- SnGeS4 [P2/m]: DFT-LDA E_form -0.47 eV per atom
- alpha-silver difluoride [Pbca], two-dimensional (2D) nanosheet, 2-layer-thick film: rev-vdW-DF2 computed band gap Eg 0.00 eV [lab value: bulk AgF2 (alpha-AgF2, Pbca): band gap 2.2 eV (ceramic, spectroscopic ellipsometry)]
- TiO2 [Pnma], neutral O vacancy (3-fold site), 24-atom cell: DFT (PBE) average nearest-neighbor outward relaxation at the defect site 0.007 Å, greatest distance moved by any host atom 0.335 Å
- WTe2, neutral W vacancy in a sheet, 36-atom cell: DFT-LDA maximum atom-resolved spin moment 0.088 μB
- gallium(II) sulfide [R3m], two-dimensional (2D) nanosheet, 3-layer-thick film: DFT-LDA CBM depth below vacuum 4.24 eV
- SrZrO2 [R3m], (11-20) surface, 5.5 Å slab: DFT-LDA surface energy σ 0.77 J m⁻²
- orthorhombic palladium monosilicide: DFT (PBEsol) lattice parameter along the a axis 5.578 Å, lattice parameter b 3.416 Å, length of lattice vector c 6.105 Å [lab value: a = 5.617, b = 3.391, c = 6.153 Å (diffraction, on the paper's own axes)]
- Ti7Nb3Si6 [P-62m]: rVV10 DOS within ~0.4 eV of EF 0.865 states/eV per atom
- Na2CuInP2 [P-4m2], (001) surface, 7.1 Å slab: PET-OMat-S (machine-learned potential) surface energy σ 0.22 J m⁻²
- WTeMoO9 [Amm2]: RPBE (remark: doubtful: it includes the strain energy of another functional's geometry) ΔH_mix relative to W2MoO9 (Cmmm) and Te2MoO9 (Cmmm) -19.13 meV per atom
- VNbS4 [P-6m2], Ru replacing Nb, on 1 of 4 sublattice sites: r2SCAN meta-GGA DOS within ~0.4 eV of EF 0.201 states/eV per atom, spin polarization around the Fermi energy -4.84 %, total spin moment per cell 4.584 μB, maximum atom-resolved spin moment 1.002 μB
- Cu2CoSnS4 [I-42m], neutral Sn vacancy, 32-atom cell: DFT (PBEsol) average nearest-neighbor outward relaxation at the defect site 0.017 Å, greatest distance moved by any host atom 0.085 Å
- ScN, (110) film, about 10 Å thick, with Ti for the outermost Sc: DFT (PBEsol) vacuum work function 3.68 eV
- potassium tetraselenoantimonate [R3c]: r2SCAN meta-GGA lattice parameter along the a axis 11.61 Å, length of lattice vector c 13.45 Å, calculated density 3.519 g/cc, avg. NN distance rNN 2.792 Å, average distance d_avg from Sb to the 4 nearest atoms 2.501 Å [lab value: a = 11.375, c = 13.596 Å (diffraction)]
- Pb2SnSe3 [P-3m1], (11-20) surface, 8.5 Å slab: r²SCAN+rVV10 CBM depth below vacuum 3.48 eV
- NaZnF3 [Pnma], (001) surface, 5.4 Å film: DFT (PBEsol) CBM depth below vacuum 3.25 eV
- Sb4Se3Te3 [C2/m], (010) surface, 6.2 Å slab: DFT-LDA computed band gap Eg 0.00 eV [lab value: bulk Sb2Se1.5Te1.5 (alloy): optical gap 0.09 eV (optical properties)]
- CoPtGe2 [Pmn21], (100) surface, 7.2 Å slab: revPBE DOS within ~0.2 eV of EF 0.752 states/eV per atom
- GeSb2Se2Te2 [R3m]: DFT (PBEsol) (remark: doubtful: it includes the strain energy of another functional's geometry) E_form -0.17 eV per atom
- BaAgBi [P63/mmc], (11-20) surface, 7.4 Å slab: SevenNet-l3i5+D3(BJ) (machine-learned potential) surface energy σ 0.72 J m⁻²
- TiMoN2 [P3m1], neutral Mo monovacancy (site 2 of 2), pure-element reservoirs, 32-atom supercell: DFT-LDA (remark: doubtful: it includes the strain energy of another functional's geometry) E_f 1.93 eV
- In3GaSe3S [P3m1], neutral H in an interstitial position, supercell of 32 atoms: DFT-LDA (remark: doubtful) computed width of the largest electronic gap close to EF 0.231 eV
- beta-yttrium pyrosilicate [C2/m], (110) surface, 5.4 Å slab: PBE0@PBE computed minimum vertical band gap 6.237 eV
- silver tin diselenide [R-3m], Ti replacing Sn, 14.3% Ti-doped: DFT-LDA DOS within ~0.4 eV of EF 0.286 states/eV per atom
- TiGa3, thin (100)-oriented layer, with a thickness of about 8 Å: DFT (PBE) DOS within ~0.2 eV of EF 0.723 states/eV per atom
- gold [Im-3m], (110) surface, 4.6 Å slab: EAM (force field) surface energy σ 0.77 J m⁻² [lab value: Au (fcc, Fm-3m): mean surface energy 1.4 J/m²]
- MgCdZn4O6 [R3]: r2SCAN meta-GGA computed width of the largest electronic gap close to EF 1.407 eV, computed energy separation between the highest filled and lowest empty states 1.407 eV
- chalcopyrite copper indium sulfide [I-42d], (110) surface, 7.8 Å slab: DFT-LDA (remark: doubtful: it includes the strain energy of another functional's geometry) surface energy σ 0.61 J m⁻²
- B19 MoIr, (100) surface, 8.9 Å slab: DFT (PBE) DOS within ~0.2 eV of EF 0.861 states/eV per atom
- stage-1 LiC6, neutral Li monovacancy, (0001)-oriented, in-plane biaxial strain of -3%, supercell size 42 atoms: DFT (PBEsol) average nearest-neighbor outward relaxation at the defect site -0.014 Å, greatest distance moved by any host atom 0.014 Å
- SiSn [P3m1], neutral Sn monovacancy (next to 4 Sn), in the silicon-rich limit, using a cell of 24 atoms: DFT (PBE) (remark: doubtful: it includes the strain energy of another functional's geometry) E_f 0.00 eV
- RbO [Immm], (100) surface, 8.3 Å slab: DFT (PBEsol) IP 1.92 eV